DFT results

With DD-r2SCANH, we obtain for the neutral iodine vacancy (site 1 of 3) in orthorhombic TlIn<sub>4</sub>I<sub>5</sub> (Immm) (30-atom cell) a computed largest E<sub>g</sub> near the Fermi energy of 1.389 eV, a computed occupied-unoccupied gap of 0.665 eV, a total spin magnetic moment of the cell of 1 μ_B and a maximum local spin moment of 0.074 μ_B.
With HSE06, we obtain for monoclinic Ge<sub>2</sub>N<sub>2</sub>O (Cm) a computed largest E<sub>g</sub> near the Fermi energy of 4.449 eV and a computed occupied-unoccupied gap of 4.449 eV.
Experimentally, SiO2 (amorphous, fused silica) has a band gap of 8.9 eV. With HISS, we obtain for α-cristobalite silicon dioxide a computed largest E<sub>g</sub> near the Fermi energy of 8.558 eV and a computed occupied-unoccupied gap of 8.558 eV.
With HSE06, we obtain for monoclinic Pt<sub>15</sub>SbS<sub>16</sub> (C2) a computed largest E<sub>g</sub> near the Fermi energy of 0.542 eV and a computed occupied-unoccupied gap of 0.000 eV.
Experimentally, undoped Zn4B6O13 (I-43m) has a band gap of 5.82 eV (powder, absorption spectroscopy). With HSE06, we obtain for a copper dopant on a zinc site in cubic Zn<sub>4</sub>B<sub>6</sub>O<sub>13</sub> (I-43m) (1 in 8) a computed largest E<sub>g</sub> near the Fermi energy of 2.687 eV, a computed occupied-unoccupied gap of 2.421 eV, a total spin magnetic moment of the cell of 1 μ_B and a maximum local spin moment of 0.799 μ_B.
With r2SCANh, we obtain for a selenium dopant on a bromine site in tetragonal K<sub>4</sub>OBr<sub>2</sub> (I4/mmm) (1 in 10) (remark: doubtful: a hybrid seldom loses a moment, so this one has probably kept a false state from its start) a computed largest E<sub>g</sub> near the Fermi energy of 2.441 eV, a computed occupied-unoccupied gap of 0.000 eV, a total spin magnetic moment of the cell of 0.000 μ_B and a maximum local spin moment of 0.179 μ_B.
Experimentally, AgAlO2 (Pna21) has a band gap of 2.95 eV (orthorhombic β). With HSE06, we obtain for AgAlO2 (Pna21) a computed largest E<sub>g</sub> near the Fermi energy of 2.396 eV and a computed occupied-unoccupied gap of 2.396 eV.
With PBEsol, we obtain for Zn substituting for In (next to 2 As and 2 P) in In4AlPAs4 (I-4m2) (1 in 12) (remark: doubtful: it relaxed to a cell whose proportions differ from the given one's by over 8%) a computed largest E<sub>g</sub> near the Fermi energy of 0.232 eV and a computed occupied-unoccupied gap of 0.000 eV.
Calculations on the neutral tellurium vacancy in a sheet of SiBiTe<sub>3</sub> (30-atom cell) with HSE06 yield a computed largest E<sub>g</sub> near the Fermi energy of 1.485 eV and a computed occupied-unoccupied gap of 1.485 eV.
Calculations on a gold dopant on a cadmium site (site 1 of 4) in trigonal Cd<sub>4</sub>Zn<sub>2</sub>S<sub>5</sub>Se (P3m1) (1 in 12) with MN12-SX (remark: doubtful: the run may have ended in a false, metastable or unconverged electronic or spin state) yield a computed largest E<sub>g</sub> near the Fermi energy of 1.039 eV, a total spin magnetic moment of the cell of 0.000 μ_B and a maximum local spin moment of 0.001 μ_B.
With HSE06, we obtain for the neutral indium vacancy in orthorhombic YSc<sub>2</sub>InN<sub>4</sub> (Cmmm) (32-atom cell) (remark: doubtful: the run may have ended in a false, metastable or unconverged electronic or spin state) a computed largest E<sub>g</sub> near the Fermi energy of 0.800 eV, a computed occupied-unoccupied gap of 0.000 eV and a maximum local spin moment of 0.498 μ_B.
In experiments on undoped Cu3PSe4 (Pmn21), the band gap is 1.35 eV (optical band gap). Calculations on C substituting for P in Cu3PSe4 (Pmn21) (1 in 4) with HSE06 (remark: doubtful: a missing or small moment may come from starting with too little spin, or none) yield a computed largest E<sub>g</sub> near the Fermi energy of 1.037 eV and a computed occupied-unoccupied gap of 0.000 eV.
Calculations on monoclinic Sn<sub>5</sub>O<sub>6</sub> (P2<sub>1</sub>/c) with DD-RSH-CAM yield a computed largest E<sub>g</sub> near the Fermi energy of 2.366 eV and a computed occupied-unoccupied gap of 2.366 eV.
Calculations on As substituting for S (site 1 of 2) in KIrS2 (R3m) (1 in 14) with r2SCAN yield a computed largest E<sub>g</sub> near the Fermi energy of 1.291 eV and a computed occupied-unoccupied gap of 0.000 eV.
Calculations on ZnSiO3 (R32) with HSE06@PBE yield a computed largest E<sub>g</sub> near the Fermi energy of 5.305 eV and a computed occupied-unoccupied gap of 5.305 eV.
With r2SCAN+rVV10, we obtain for tetragonal Mg<sub>3</sub>Cd<sub>3</sub>Zn<sub>2</sub>Se<sub>8</sub> (P-4) a computed largest E<sub>g</sub> near the Fermi energy of 1.987 eV and a computed occupied-unoccupied gap of 1.987 eV.
As measured, undoped Sr3Ti2O7 (I4/mmm) has an optical gap of 3.22 eV (taken as an indirect gap, at an unstated temperature, by photocurrent spectroscopy). With OFR2, we obtain for a lutetium dopant on a strontium site (12-fold site) in n = 2 Ruddlesden–Popper Sr<sub>3</sub>Ti<sub>2</sub>O<sub>7</sub> (1 in 6) (remark: doubtful: the moment doesn't fit the electron count, so bands are partly filled on this k-mesh) a computed largest E<sub>g</sub> near the Fermi energy of 2.385 eV and a computed occupied-unoccupied gap of 0.000 eV.
With LDA, we obtain for a neutral strontium interstitial in rhombohedral SrLaPSe (R3m) (28-atom cell) a computed largest E<sub>g</sub> near the Fermi energy of 0.868 eV and a computed occupied-unoccupied gap of 0.000 eV.
Calculations on CuAs7PS7Br (P21/c) with HSE06+D3(BJ) yield a computed largest E<sub>g</sub> near the Fermi energy of 2.562 eV and a computed occupied-unoccupied gap of 2.562 eV.
With r2SCAN, we obtain for CsAuZnSe2 (Cmme) a computed largest E<sub>g</sub> near the Fermi energy of 2.236 eV and a computed occupied-unoccupied gap of 2.236 eV.
Calculations on a bismuth dopant on a selenium site in chalcopyrite CuBSe<sub>2</sub> (25% Bi) with TASK yield a computed largest E<sub>g</sub> near the Fermi energy of 1.329 eV and a computed occupied-unoccupied gap of 0.000 eV.
With r2SCAN, we obtain for Tl5Te2Br (I4/mcm) a computed largest E<sub>g</sub> near the Fermi energy of 0.435 eV and a computed occupied-unoccupied gap of 0.435 eV.
When undoped ZnTa2O6 (Pbcn) is measured, the band gap is 4.36 eV. Calculations on Sb substituting for Ta in ZnTa2O6 (P42/mnm) (1 in 8) with M06 yield a computed largest E<sub>g</sub> near the Fermi energy of 5.131 eV and a computed occupied-unoccupied gap of 5.131 eV.
With HSEsol, we obtain for monoclinic Cd<sub>2</sub>Al<sub>7</sub>GeAs<sub>8</sub>S<sub>2</sub> (Cm) (far pair) (remark: doubtful: the moment doesn't fit the electron count, so bands are partly filled on this k-mesh) a computed largest E<sub>g</sub> near the Fermi energy of 0.981 eV, a computed occupied-unoccupied gap of 0.000 eV, a total spin magnetic moment of the cell of 1 μ_B and a maximum local spin moment of 0.117 μ_B.
With HSE06, we obtain for a carbon dopant on a nitrogen site (next to 3 Al and 3 In) in rhombohedral Sc<sub>2</sub>InAlN<sub>4</sub> (R3m) (1 in 16) (remark: doubtful: a missing or small moment may come from starting with too little spin, or none) a computed largest E<sub>g</sub> near the Fermi energy of 1.564 eV, a total spin magnetic moment of the cell of 0.000 μ_B and a maximum local spin moment of 0.000 μ_B.
With r2SCAN+D3(BJ)-ATM, we obtain for Te substituting for Se (site 2 of 2) in Cd5Zn5S8Se2 (Cm) (1 in 4) a computed largest E<sub>g</sub> near the Fermi energy of 1.361 eV and a computed occupied-unoccupied gap of 1.361 eV.
Calculations on a neutral Cu interstitial in MgGa2HfO6 (R3) (40-atom cell) with MS-PBEl yield a computed largest E<sub>g</sub> near the Fermi energy of 1.222 eV and a computed occupied-unoccupied gap of 0.000 eV.
In experiments on Rb2ZrCl4Br2 (alloy, Fm-3m), the optical gap is 3.78 eV (optical band gap). With GW (G0W0@r2SCAN), we obtain for Rb2ZrCl4Br2 (I4/m) a computed largest E<sub>g</sub> near the Fermi energy of 5.821 eV and a computed occupied-unoccupied gap of 5.821 eV.
Calculations on cubic CsRbSnI<sub>6</sub> (F-43m) with HSE06 yield a computed largest E<sub>g</sub> near the Fermi energy of 2.040 eV and a computed occupied-unoccupied gap of 0.938 eV.
With r2SCAN, we obtain for a neutral lutetium-on-yttrium antisite defect in monoclinic La<sub>2</sub>YLuO<sub>6</sub> (P2<sub>1</sub>/c) (40-atom cell) a computed largest E<sub>g</sub> near the Fermi energy of 4.733 eV and a computed occupied-unoccupied gap of 4.733 eV.
Experiment gives AgCNS (C2/c) a band gap of 3.4 eV (powder, nanostructure, diffuse reflectance). With PBEsol, we obtain for an antimony dopant on a sulfur site in monoclinic AgCNS (1 in 8) a computed largest E<sub>g</sub> near the Fermi energy of 1.727 eV and a computed occupied-unoccupied gap of 0.045 eV.
With HSE06, we obtain for a neutral gallium-on-boron antisite defect in tetragonal InGaB<sub>2</sub>N<sub>4</sub> (I-42m) (72-atom cell) a computed largest E<sub>g</sub> near the Fermi energy of 3.302 eV and a computed occupied-unoccupied gap of 3.302 eV.